First-principles data

PBEsol gives Ag2SnGeBr6 (R3) (-1.5% uniaxial strain along [0001]) a volume of 28.8 Å³ per atom. PET-OMat-S (machine-learned potential) predicts that M'-gadolinium orthotantalate has a volume of 13.0 Å³ per atom. Experimentally, GdTaO4 (P2/c) has a volume of 12.61 Å³/atom (diffraction). PBEsol gives rhombohedral Zn₄SSeTe₂ (R3m) a volume of 24.3 Å³ per atom. r2SCAN predicts that orthorhombic Ta₃In (Cmmm) has a volume of 18.8 Å³ per atom.